DFT results

Q: What does HSE06 give for CsLaTe3Zn in Cmcm?
A: The calculated lowest direct bandgap is 2.32 eV and the calculated band gap with SOC is 2.08 eV.
Measurements on it find a band gap of 2.12 eV (orthorhombic, approximate).

Task: estimate the r2SCAN result for the AuNb2Ta(001) surface in Cmmm.
Answer: r²SCAN adsorption energy of CO -1.21 eV

Q: What does QSGW with the vertex give for chalcopyrite CuGaTe2 in I-42d?
A: The vertex-corrected QSGW band gap is 1.68 eV and the lowest direct QP bandgap (QSGW incl. vertex correction) is 1.68 eV.
In the lab, CuGaTe2 (I-42d) shows a band gap of 1.23 eV (chalcopyrite) and a band gap of 1.24 eV (at about 300 K).

Task: estimate the r2SCAN, for its lowest face result for PTi in P6_3/mmc.
Answer: surface energy γ 1.38 J/m^2 and WF 4.42 eV

Q: What does r2SCAN give for Ge2PdPt in P2_1/m?
A: The magnetization M is 0.00 Bohr magnetons per atom.

Task: estimate the r2SCAN result for a chlorine interstitial (Cl_{i}) in MgN3Zr2 in Pnma.
Answer: effective volume of one added chlorine atom 23.2 Å3 and Δμ_tot of the cell upon incorporation of a single Cl atom 0.00 μ_B

Q: What does HSE06 give for arsenopyrite-type RuSbTe in P21/c?
A: The calculated E_g is 1.50 eV.
When it is measured, the band gap is 0.5 eV.

Task: estimate the r2SCAN result for ReSeTe in F-43m.
Answer: heat of formation -0.31 eV atom⁻¹

Q: What does G0W0 with spin-orbit coupling give for Ag5Ba2S6Y in C2/m?
A: The calculated E_g is 2.37 eV.

Task: estimate the r2SCAN result for As3Cd4K in R-3m.
Answer: V/N 26.4 A^3/atom
As measured, As3Cd4K (R-3m) has a volume of 25.91 Å³/atom (200 K, diffraction).

Q: What does r2SCAN give for CFe2SiTh in Cmcm?
A: The calculated E_g is 0.00 eV.

Q: What does r2SCAN give for the CrReV2(210) surface in Fm-3m?
A: The work function is 3.96 eV.

Q: What does r2SCAN give for Ga7Al24RuN32 in Cm?
A: The bulk elastic modulus is 206 GPa.

Task: estimate the r2SCAN result for B3FeRh6 in Cm.
Answer: shear modulus 66 GPa and modulus of elasticity in tension 182 GPa

Task: estimate the r2SCAN result for Ti8C3N2 in C2/m (slab: large).
Answer: r²SCAN ΔE_ads(O) -3.98 eV

Task: estimate the r2SCAN result for AsIn3Se2 in Immm.
Answer: heat of formation -0.48 eV atom⁻¹